{"formula": "Sn2CrTe6", "sg": "C2/m", "xc": "r2SCAN+rVV10", "electronic density of states near the Fermi level (within about 0.2 eV) [states/eV per atom]": 0.521, "spin polarisation in the vicinity of the Fermi level [%]": 4.99, "maximum atom-resolved spin moment [μB]": 3.224}
{"formula": "discandium carbide (Sc2C)", "sg": "P-3m1", "xc": "rVV10", "electronic density of states near the Fermi level (within about 0.2 eV) [states/eV per atom]": 0.902, "Fermi velocity averaged over the Fermi surface [10⁵ m/s]": 1.960}
{"formula": "Sr4BiSbBr2", "sg": "P21/m", "xc": "HSE", "average volume per atom [Å3/atom]": 37.9}
{"formula": "beta-tungsten", "case": "under uniaxial strain of -0.5% in the [110] direction", "xc": "r²SCAN", "average volume per atom [Å3/atom]": 16.2, "measured": "unstrained W (Pm-3n): volume = 16.42 Å³/atom (diffraction)"}
{"formula": "LaAgAuGa2", "sg": "P4/nmm", "xc": "HSE", "calculated energy gap [eV]": 0.00}
{"formula": "NbO2", "sg": "Fm-3m", "xc": "GGA-PBEsol", "polycrystalline longitudinal sound velocity [km s⁻¹]": 7.377, "isotropic aggregate V_S [km s⁻¹]": 3.093, "Θ_D (elastic) [K]": 482.1, "measured": "NbO2 (low-temperature phase (distorted rutile), I41/a): Debye temperature = 596 K (from elastic constants); NbO2 (tetragonal, I41/a): longitudinal speed of sound = 7.832 km/s (296 K, Hill average from single-crystal constants, ultrasonic pulse), transverse speed of sound = 4.041 km/s (296 K, Hill average from single-crystal constants, ultrasonic pulse)"}
{"formula": "LaTiNi2Ge2", "sg": "P-3m1", "xc": "PET-OMat-S (machine-learned potential)", "average volume per atom [Å3/atom]": 17.5}
{"formula": "Ba2La2S5", "sg": "Ima2", "xc": "B3LYP", "calculated min. direct gap [eV]": 3.539}
{"formula": "NiAg3InBi", "sg": "P3m1", "xc": "PET-OMat-S (machine-learned potential)", "formation energy from the elements [eV/atom]": 0.10}
{"formula": "MoCu3RuNi3", "sg": "Amm2", "xc": "SevenNet-0 (machine-learned potential)", "isotropic shear modulus μ (Hill approximation) [GPa]": 54.08, "isotropic Young's modulus in the Voigt–Reuss–Hill (VRH) scheme [GPa]": 149.3, "maximum zone-centre vibrational frequency of the computational cell [cm-1]": 292.1, "ΔE vs. Pmm2 order [meV atom⁻¹]": -8.920, "polycrystalline Poisson's ratio ν (Hill average)": 0.381, "polycrystalline longitudinal sound velocity [km s⁻¹]": 5.427}
{"formula": "ZnGa2SnO6", "sg": "R3", "case": "under uniaxial strain of +3% in the [11-20] direction", "xc": "GGA-PBEsol", "average volume per atom [Å3/atom]": 10.6}
{"formula": "V2MoTe6", "sg": "P-6m2", "xc": "r2SCAN+rVV10", "density [g/cm3]": 6.611, "mean nearest-neighbor separation [Å]": 2.714, "lattice constant a [Å]": 3.586, "unit-cell edge length c [Å]": 21.73, "⟨d_NN⟩ (V site, 6-fold coordination) [Å]": 2.706}
{"formula": "CaTiGe2O7", "sg": "C2", "xc": "GGA-PBEsol", "formation energy from the elements [eV/atom]": -2.44}
{"formula": "palladium monogermanide (PdGe)", "sg": "Cmcm", "case": "cell parameters taken from PdSb", "xc": "GGA-PBEsol", "isotropic aggregate V_S [km s⁻¹]": 1.707, "Θ_D (elastic) [K]": 208.2, "measured": "unstrained PdGe (orthorhombic MnP-type, Pnma): Debye temperature = 299 K (ceramic, calorimetric, low-temperature specific heat fit below 6 K)"}
{"formula": "BaAuP", "sg": "I-4m2", "xc": "GGA-PBEsol", "bulk modulus B_0 [GPa]": 67}
{"formula": "Sr2Ni3ZnGa4", "sg": "P-4m2", "xc": "r²SCAN", "calculated energy gap [eV]": 0.00}